r²SCAN predicts that rhodium silicide (Rh<sub>3</sub>Si<sub>2</sub>) in #164 (+1% biaxial strain in the (0001) plane) (remark: without LO-TO splitting) has a highest zone-center phonon of 349 cm-1.

GGA-PBE predicts that fct FePt (remark: without LO-TO splitting) has a highest zone-center phonon of 226 cm-1.

GGA-PBEsol gives intermetallic Li<sub>3</sub>Bi in #194 (+1.6% uniaxial strain along [11-20]) (remark: without LO-TO splitting) a highest zone-center phonon of 405 cm-1.

GGA-PBE gives V<sub>2</sub>SiN<sub>2</sub>S<sub>2</sub> in #187 (-2.4% biaxial strain in the (0001) plane, other dimensions held) (remark: without LO-TO splitting) a highest zone-center phonon of 992 cm-1.

DFT-LDA gives BN in #187 (+1.5% uniaxial strain along [11-20]) (remark: without LO-TO splitting) a highest zone-center phonon of 1376 cm-1. Experimentally, unstrained BN (hexagonal, P63/mmc) has a highest zone-centre phonon of 1370 cm⁻¹ (Lorentz oscillator parameters from literature infrared data).

PET-OMat-S (machine-learned potential) gives ordered In<sub>0.75</sub>Ga<sub>0.25</sub> in #65 (remark: without LO-TO splitting) a highest zone-center phonon of 119 cm-1.

GGA-PBEsol gives CsRbClI in P4mm (remark: without LO-TO splitting) a highest zone-center phonon of 93 cm-1.

CHGNet 0.3.0 (machine-learned potential) predicts that L12 Pt<sub>3</sub>Al (on the lattice of Pt3In) (remark: without LO-TO splitting) has a highest zone-center phonon of 190 cm-1.

SevenNet-l3i5 (machine-learned potential) predicts that ordered ZnSe<sub>0.5</sub>Te<sub>0.5</sub> in #156 (remark: without LO-TO splitting) has a highest zone-center phonon of 192 cm-1.

PET-OMAD-S (machine-learned potential) gives SeMoO6 in P6/mmm (remark: without LO-TO splitting) a highest zone-center phonon of 1007 cm-1.

GGA-PBE gives ordered Cd<sub>0.5</sub>Zn<sub>0.5</sub>Te in #156 (remark: without LO-TO splitting) a highest zone-center phonon of 163 cm-1.

GGA-PBEsol predicts that yttrium indium aluminum nitride (Y<sub>6</sub>InAlN<sub>8</sub>) in #12 (+1.5% uniaxial strain along [100], other dimensions held) (remark: without LO-TO splitting) has a highest zone-center phonon of 592 cm-1.

r²SCAN predicts that alpha-NiS in P63/mmc (+2.4% biaxial strain in the (0001) plane) (remark: without LO-TO splitting) has a highest zone-center phonon of 287 cm-1. When unstrained NiS (R3m) is measured, the highest zone-centre phonon is 370 cm⁻¹ (Raman).

PET-OMat-S (machine-learned potential) gives cubic PbTiO<sub>3</sub> in #221 (on the lattice of BaTiO3) (remark: without LO-TO splitting) a highest zone-center phonon of 426 cm-1. As measured, unstrained PbTiO3 (tetragonal, P4mm) has a highest zone-centre phonon of 794 cm⁻¹ (single crystal, A1(LO3) mode, Raman).

SevenNet-l3i5 (machine-learned potential) predicts that InGaSb2 in P3m1 (remark: without LO-TO splitting) has a highest zone-center phonon of 175 cm-1.

GGA-PBEsol gives Mg<sub>4</sub>GeSiO<sub>8</sub> in #216 (on the lattice of Mg4PbSiO8) (remark: without LO-TO splitting) a highest zone-center phonon of 700 cm-1.

GGA-PBEsol gives scandium indium aluminum nitride (ScInAl<sub>2</sub>N<sub>4</sub>) in #82 (-3% biaxial strain in the (001) plane, other dimensions held) (remark: without LO-TO splitting) a highest zone-center phonon of 747 cm-1.

GGA-PBEsol gives ordered In<sub>0.5</sub>Sc<sub>0.5</sub>N in #156 (at 9 GPa) (remark: without LO-TO splitting) a highest zone-center phonon of 584 cm-1.

EAM (force field) predicts that α-Zr (+3.38% shear strain between [0001] and [1-100]) (remark: without LO-TO splitting) has a highest zone-center phonon of 172 cm-1.

SevenNet-l3i5 (machine-learned potential) gives strontium niobium tin oxide (Sr<sub>3</sub>Nb<sub>2</sub>SnO<sub>9</sub>) in #123 (remark: without LO-TO splitting) a highest zone-center phonon of 639 cm-1.

PET-OMat-S (machine-learned potential) predicts that Cd<sub>3</sub>PAs in #67 (remark: without LO-TO splitting) has a highest zone-center phonon of 237 cm-1.

GGA-PBEsol predicts that intermetallic MoPb<sub>2</sub> in #139 (remark: without LO-TO splitting) has a highest zone-center phonon of 150 cm-1.

SevenNet-l3i5 (machine-learned potential) predicts that hexagonal close-packed Li (+3.6% biaxial strain in the (11-20) plane) (remark: without LO-TO splitting) has a highest zone-center phonon of 237 cm-1.

PET-MAD-S 1.6 (machine-learned potential) predicts that 4H-CdTe in P63mc (remark: without LO-TO splitting) has a highest zone-center phonon of 157 cm-1. In experiments on CdTe (F-43m), the highest zone-centre phonon is 141 cm⁻¹ (Raman scattering).

GFN1-xTB (tight binding) gives zinc-blende BP (remark: without LO-TO splitting) a highest zone-center phonon of 783 cm-1. Experimentally, BP (F-43m) has a highest zone-centre phonon of 794 cm⁻¹ (zinc blende, 300 K, Raman scattering).

GGA-PBEsol gives lanthanum yttrium oxide (LaYO<sub>3</sub>) in #156 (at 5 GPa) (remark: without LO-TO splitting) a highest zone-center phonon of 507 cm-1.

rVV10 predicts that GeSb2S4 in R3m (remark: without LO-TO splitting) has a highest zone-center phonon of 278 cm-1.

GGA-PBEsol predicts that wurtzite SiGe in P63mc (remark: without LO-TO splitting) has a highest zone-center phonon of 407 cm-1. In the lab, Si0.5Ge0.5 (diamond-type random alloy, Fd-3m) shows a highest zone-centre phonon of 490 cm⁻¹ (film, 300 K, Raman scattering).

DFT-LDA gives molybdenum indium telluride (Mo<sub>3</sub>InTe<sub>3</sub>) in #176 (remark: without LO-TO splitting) a highest zone-center phonon of 274 cm-1.

PET-OMat-S (machine-learned potential) predicts that ordered CdS<sub>0.5</sub>Se<sub>0.5</sub> in #115 (+2% uniaxial strain along [100], other dimensions held) (remark: without LO-TO splitting) has a highest zone-center phonon of 227 cm-1.

GGA-PBE gives K3IBr2 in P-3m1 (remark: without LO-TO splitting) a highest zone-center phonon of 136 cm-1.

GGA-PBEsol gives GaAlN2 in P3m1 (remark: without LO-TO splitting) a highest zone-center phonon of 699 cm-1.